Simulation summary

Within HSE, Ac₃AlSe₆ (Cmc2₁) is found to have a computed band-gap energy of 2.86 eV.
Zr3O (P6222) was studied in revTPSS, where its computed band-gap energy equals 0.00 eV.
Ag (Immm) was studied in r2SCAN+rVV10, where its area-averaged γ of the equilibrium crystal shape (ECS) equals 1.03 J/m2, its dominant facet family's share of the equilibrium crystal shape (ECS) area equals 50 %, its Wulff shape flatness equals 1.03, its equilibrium crystal shape (ECS) elongation equals 1.28 and its formation energy ΔEf for a 5 nm crystallite equals 0.219 eV per atom. In the lab, Ag (Fm-3m) shows a mean surface energy of 1.14 J/m² (crystal-vapour).
Within r2SCAN+rVV10, Nb₅S₂ (I4/mmm) is found to have a bulk modulus K of 111 GPa.
Cs2NaTaTe4 (Fddd) was studied in r2SCAN+rVV10, where its E_f equals -0.94 eV per atom.
Within RPBE, the (010) facet of TlTi₆O₄N₄ (Pmmn) is found to have a RPBE Ead(CO) of -0.02 eV.
Within r²SCAN, Rb₄BaSrTh₂O₈ (C2/m) is found to have a modulus of rigidity (G) of 34 GPa and a Young's modulus of 86 GPa.
Within r²SCAN, B2 ScRu (Pm-3m) is found to have an E_f of -0.56 eV per atom. Measurements on it find a formation enthalpy of -89 kJ/mol, or -0.461 eV per atom (give or take 0.023, by direct synthesis calorimetry).
Within r²SCAN, the (112̄4) facet of TbBeP (P6₃/mmc) is found to have a surface energy σ of 1.44 J/m2.
Within r²SCAN, the (001) facet of AgSbO₃ (C2/m) (remark: may be polar) is found to have a surface energy σ of 1.31 J/m2.
Within r²SCAN, Zn2PtRu3O12 (Cmmm) is found to have a crystallographic density Dx of 7.11 g cm⁻³, a formation energy ΔEcp relative to the most competing phases of 49 meV atom⁻¹, a cohesive energy of 4.47 eV per atom and a DOS(EF) of 0.39 per eV per atom.
Within r²SCAN, the (211) facet of B1 CrN is found to have a surface energy σ of 3.12 J/m2.
The (100) facet of TlGaI₄ (P2₁/c) was studied in r2SCAN+rVV10, where its surface energy σ equals 0.15 J/m2.
CeThO₄ (P3̄m1) was studied in r²SCAN, where its magnetic moment equals 0.00 μB per atom.
K₃LaF₆ (P2₁/c) was studied in r²SCAN, where its modulus of rigidity (G) equals 12 GPa and its Young's modulus equals 31 GPa.
CdZnTe2 (R3m) was studied in r2SCAN+rVV10, where its volume per atom equals 31.3 Å^3/atom.